{"formula": "magnesite (MgCO3)", "case": "+2% equibiaxial strain in (0001)", "xc": "optB88-vdW", "volume [Å3/atom]": 10, "experiment": "unstrained MgCO3 (R-3c): volume 9.31 Å³/atom (297 K, diffraction)"}
{"formula": "monoclinic Sb4Bi3Br3", "sg": "C2/m", "xc": "PET-OMat-S (machine-learned potential)", "volume [Å3/atom]": 35}
{"formula": "monoclinic Ga2PAs", "sg": "Cm", "case": "ε_[100] = +3%, uniaxial", "xc": "CHGNet 0.3.0+D3(BJ) (machine-learned potential)", "volume [Å3/atom]": 21}
{"formula": "orthorhombic Pt2CoSi6", "sg": "Immm", "xc": "DFT (PBEsol)", "volume [Å3/atom]": 15}
{"formula": "HfS2", "sg": "P63mc", "xc": "DFT-LDA", "volume [Å3/atom]": 21}
{"formula": "tetragonal RuNbSr2O6", "sg": "I4/m", "xc": "DFT (PBEsol)", "volume [Å3/atom]": 12}
{"formula": "NiCo2S4", "sg": "Fd-3m", "case": "+1.6% uniaxial strain along [110]", "xc": "PET-OMat-S (machine-learned potential)", "volume [Å3/atom]": 15}
{"formula": "tetragonal AlGaP2", "sg": "P-4m2", "xc": "AM05", "volume [Å3/atom]": 21}
{"formula": "trigonal NbTaC", "sg": "P-3m1", "xc": "DFT (PBE)", "volume [Å3/atom]": 14}
{"formula": "tetragonal ZrHf4N5", "sg": "I4/m", "case": "+0.8% equibiaxial strain in (001)", "xc": "DFT (r2SCAN)", "volume [Å3/atom]": 12}
{"formula": "monoclinic Nb7TaC4N4", "sg": "C2", "case": "+1.6% equibiaxial strain in (001)", "xc": "MACE-MPA-0 (machine-learned potential)", "volume [Å3/atom]": 11}
{"formula": "tetragonal HfAl2BaO6", "sg": "I-42m", "xc": "MACE-MPA-0 (machine-learned potential)", "volume [Å3/atom]": 11}
{"formula": "tetragonal Y3Si6N11", "sg": "P4bm", "case": "pressurized to 12 GPa", "xc": "MACE-MPA-0+D3(BJ) (machine-learned potential)", "volume [Å3/atom]": 11}
{"formula": "hexagonal Ni2Pd2GeSi", "sg": "P-6m2", "xc": "DFT (r2SCAN)", "volume [Å3/atom]": 13}
{"formula": "orthorhombic Sn2ZrCaSi2", "sg": "Imm2", "xc": "DFT (PBE)", "volume [Å3/atom]": 24}
{"formula": "monoclinic WCd2ZnN4", "sg": "Pc", "xc": "DFT (r2SCAN)", "volume [Å3/atom]": 14}
{"formula": "rhombohedral CoMoSi4", "sg": "R-3m", "case": "pressurized to 10 GPa", "xc": "PET-OMAD-S (machine-learned potential)", "volume [Å3/atom]": 13}
{"formula": "SiGe", "sg": "Pmma", "xc": "DFT (PBE)", "volume [Å3/atom]": 22}
{"formula": "TiW", "sg": "Cmme", "xc": "DFT (PBE)", "volume [Å3/atom]": 17}
{"formula": "rhombohedral Mg2SSe", "sg": "R-3m", "xc": "SevenNet-0 (machine-learned potential)", "volume [Å3/atom]": 19}
{"formula": "Co3NiAl4", "sg": "R3", "xc": "DFT (PBE)", "volume [Å3/atom]": 12}
{"formula": "triclinic SrCsBr3", "sg": "P1", "xc": "DFT (PBE)", "volume [Å3/atom]": 44}
{"formula": "monoclinic SnMgO2", "sg": "P21/m", "case": "ε_[010] = +1%, uniaxial", "xc": "revPBE+D3(BJ)", "volume [Å3/atom]": 15}
{"formula": "rhombohedral NiCoSi4", "sg": "R-3m", "xc": "DFT (r2SCAN)", "volume [Å3/atom]": 13}